Simulation summary

LiSe2Y (P3m1, trigonal) was studied in DD-r2SCANH, where its calculated smallest direct gap equals 4.262 eV. Within HSE06, Be2N3P (Cmc21, orthorhombic) (+0.75% strain applied along the [001] axis) is found to have a calculated smallest direct gap of 6.498 eV. Within OFR2, Al4SSb4Zn (R3m, rhombohedral) is found to have a calculated smallest direct gap of 0.503 eV. Al5Ga3Sb8 (R3m, rhombohedral) was studied in r2SCAN0+SOC, where its calculated smallest direct gap equals 1.665 eV. Within GW (G₀W₀@PBE), GaIn2P3 (P3m1, trigonal) ((0001)-plane biaxial strain: -1.5%) is found to have a calculated smallest direct gap of 1.196 eV. KORb (P4/nmm, tetragonal) was studied in HSE06, where its calculated smallest direct gap equals 2.643 eV. Within HSE06, CaSiSr (P42/mmc, tetragonal) is found to have a calculated smallest direct gap of 0.626 eV. Within HISS, CdCu2SiSe4 (I-42m) is found to have a calculated smallest direct gap of 2.092 eV and a hole mass (harmonic mean over directions) of 0.362 m_e. Within rVV10, HfZrS3Se (Pm) is found to have a calculated smallest direct gap of 0.870 eV. Within GW (G₀W₀@r2SCAN), BeZn2CdS4 (P-42m) (on the lattice of BeZn2CdSe4) is found to have a calculated smallest direct gap of 2.982 eV. Cs2PbCl2At2 (I4/mmm) (+2% uniaxial strain along [110], other dimensions held) was studied in MS2, where its calculated smallest direct gap equals 2.383 eV. GeS2Zn (P3m1, trigonal) (constrained to the ZnGeSe2 lattice) was studied in vdW-DF3-opt1, where its calculated smallest direct gap equals 1.703 eV. Within HSE06, cubic rubidium trifluorozincate is found to have a calculated smallest direct gap of 7.685 eV. Within HSEsol, SnGe5 (Imm2) (remark: doubtful) is found to have a calculated smallest direct gap of 0.365 eV. scheelite-type sodium bismuth double tungstate (I-4, tetragonal) was studied in r2SCAN0, where its calculated smallest direct gap equals 5.873 eV. As measured, NaBiW2O8 (alloy, I41/a) has a band gap of 3.47 eV (optical absorption). Within BEEF-vdW, FrI2K (R-3m, rhombohedral) ((0001)-plane biaxial strain: +1.5%) is found to have a calculated smallest direct gap of 3.543 eV.